Experiment gives unstrained ZnS (6H, P63mc) a band gap of 3.84 eV. GLLB-SC predicts that 6H-zinc sulfide in P6$_{3}$mc (-1.6% (0001) biaxial strain) has a computed energy band gap of 3.8 eV. SevenNet-l3i5 (machine-learned potential) gives the vanadium tungsten oxide VWO$_{5}$ in I4mm (remark: without LO-TO splitting) a maximum zone-center phonon frequency (no LO-TO splitting) of 968 cm-1. Experimentally, BaSnO3 (Pm-3m) has a longitudinal speed of sound of 6.37 km/s (at 95% of full density, at room temperature, by ultrasonic pulse-echo, on a polycrystal). Experimentally, unstrained BaSnO3 (cubic, Pm-3m) has a transverse speed of sound of 3814 m/s (ceramic, about 95% dense, ultrasonic pulse-echo) and a Debye temperature of 522 K (ceramic, from elastic constants, about 95% dense, ultrasonic pulse-echo). LDA predicts that barium stannate (BaSnO$_{3}$) in Pm$\bar{3}$m (constrained to the BaPbO$_{3}$ lattice) has a polycrystalline longitudinal sound velocity of 5.386 km s⁻¹, a transverse acoustic velocity v$_{T}$ in polycrystalline form of 3.382 km s⁻¹ and a Debye temperature (elastic) of 445.9 K. Experiment gives unstrained Y2Ge2O7 (P41212) a volume of 13.02 Å³/atom (diffraction). PBE gives cubic pyrochlore yttrium pyrogermanate ([111] axis strained uniaxially by +2.4%) a mean atomic volume of 12 A^3/atom. PBEsol predicts that Ta2CSi in Pmc21 has a formation energy from the elements of -0.2 eV per atom. Measurements on unstrained HfS2 (P-3m1) find an electronic permittivity of 6.3 (in the basal plane, FTIR micro-reflectance) and a refractive index of 2.49. PBE+D3(BJ) gives 1T-hafnium disulfide ([1$\bar{1}$00] axis strained uniaxially by -2%) a lowest optical-branch frequency at the BZ center (negative for an imaginary mode) of 149.3 cm-1, an average electronic part of the relative permittivity of 9.348 and a directionally averaged long-wavelength refractive index of 3.058. LDA predicts that 1T-platinum diselenide in P$\bar{3}$m1 ([1$\bar{1}$00] axis strained uniaxially by -3%) has a D(E) averaged from about 0.2 eV below to about 0.2 eV above E$_{F}$ of 0.256 states/eV per atom, an E$_{strained}$ − E$_{unstrained}$ of 8.127 meV atom⁻¹ and a σ (uniaxial, tension positive) of -4.236 GPa. LDA gives HfSSe in P3m1 (+0.5% (0001) biaxial strain) an E$_{strained}$ − E$_{unstrained}$ of 0.517 meV atom⁻¹ and an average in-plane stress (σ$_{xx}$ + σ$_{yy}$)/2 (tensile > 0) of 0.802 GPa. In the lab, LaTaO4 (Cmc21) shows a volume of 13.61 Å³/atom (diffraction). r2SCAN gives lanthanum tantalate (LaTaO$_{4}$) in Cmc2$_{1}$ a mean atomic volume of 14 A^3/atom. PET-OMat-S (machine-learned potential) gives SnSiGe$_{2}$ in C2/m ((001)-plane biaxial strain: +2%, cell clamped out of plane) an E$_{strained}$ − E$_{unstrained}$ of 8.141 meV atom⁻¹ and an average in-plane stress (σ$_{xx}$ + σ$_{yy}$)/2 (tensile > 0) of 2.410 GPa. PBE predicts that cubic copper(I) telluride (at 3 GPa) has a mean atomic volume of 19 A^3/atom. PBEsol predicts that the Cu-In compound CuIn$_{2}$ in C2/m has a D(E) averaged from about 0.2 eV below to about 0.2 eV above E$_{F}$ of 0.342 states/eV per atom and a ⟨v$_{F}$⟩ of 10.76 10⁵ m/s. PET-MAD-S 1.6 (machine-learned potential) gives In$_{5}$P$_{4}$As in R3m a lowest optical-branch frequency at the BZ center (negative for an imaginary mode) of 35.24 cm-1. PBEsol predicts that the tantalum manganese boride TaMnB$_{4}$ in R3m has a cell parameter a of 2.995 Å, a unit-cell edge length c of 20.07 Å, a crystallographic density D$_{x}$ of 8.915 g/cm³, an average distance from each atom to its closest neighbor of 1.905 Å, a smallest first-neighbour distance of boron of 1.729 Å and a distance from boron to the furthest atom in its first coordination sphere of 2.035 Å. HSE06 predicts that the hafnium niobium titanium oxide HfNbTi$_{2}$O$_{8}$ in Cmm2 (applied [100]–[001] shear of +3%) has a largest atomic spin magnetic moment of 0.544 Bohr magnetons. PET-MAD-S 1.6 (machine-learned potential) gives the zinc rhenium nitride ZnReN$_{2}$ in P6$_{3}$/mmc (remark: doubtful: it relaxed to a cell whose proportions differ from the given one's by over 8%) a Voigt–Reuss–Hill shear modulus of 117.2 GPa, a Young's modulus E in the Hill approximation of 305.6 GPa, an elastic constant C$_{11}$ of 529.0 GPa, an elastic constant C$_{12}$ of 190.0 GPa, an elastic constant C$_{13}$ of 136.6 GPa and an elastic constant C$_{33}$ of 392.3 GPa. PET-OMat-S (machine-learned potential) predicts that the strontium iron tin oxide SrFe$_{2}$SnO$_{6}$ in P4/mmm (remark: without LO-TO splitting) has a maximum zone-center phonon frequency (no LO-TO splitting) of 561 cm-1. SevenNet-l3i5 (machine-learned potential) gives the copper gallium aluminum oxide CuGa$_{2}$Al$_{3}$O$_{8}$ in Cm (applied [001]–[010] shear of +3.38%) an E$_{strained}$ − E$_{unstrained}$ of 1.949 meV atom⁻¹ and a shear stress component of 2.030 GPa. GW (G0W0@PBE) predicts that SnSiO$_{4}$ in Cmmm has a computed energy band gap of 4.2 eV. PBEsol predicts that Ge$_{3}$Si in P$\bar{4}$m2 (-3% (100) biaxial strain) has a unit-cell edge length c of 5.441 Å, a crystallographic density D$_{x}$ of 4.806 g/cm³, an average distance from each atom to its closest neighbor of 2.384 Å, a smallest first-neighbour distance of silicon of 2.366 Å, a distance from silicon to the furthest atom in its first coordination sphere of 2.398 Å and a strain perpendicular to the (100) plane of 1.829 %. HSE03 predicts that RuHfBa2O6 in P4/mmm ((001)-plane biaxial strain: +1.6%) (remark: not the ground state; doubtful: the k-mesh, or the interpolation on it, may be too coarse) has a largest atomic spin magnetic moment of 1.575 Bohr magnetons. TPSS gives InBSb$_{2}$ in R3m a D(E) averaged from about 0.2 eV below to about 0.2 eV above E$_{F}$ of 0.210 states/eV per atom and a ⟨v$_{F}$⟩ of 4.520 10⁵ m/s. PET-OMAD-S (machine-learned potential) predicts that InNaO in P4/mmm (-1.2% biaxial strain in the (001) plane) has an E$_{strained}$ − E$_{unstrained}$ of 1.616 meV atom⁻¹ and an average in-plane stress (σ$_{xx}$ + σ$_{yy}$)/2 (tensile > 0) of -1.298 GPa. Measurements on unstrained BN (zincblende, F-43m) find a band gap of 6.4 eV (300 K). non-SCC DFTB (tight binding) predicts that BN in F-43m (-2.4% uniaxial strain along [110]) has a computed energy band gap of 8.5 eV.